First-principles data

In the lab, unstrained CuCl (P63mc) shows a volume of 21.25 Å³/atom (diffraction). PBE gives β-CuCl (+0.5% biaxial strain in the (0001) plane) a volume per atom of 20.2 A^3/atom.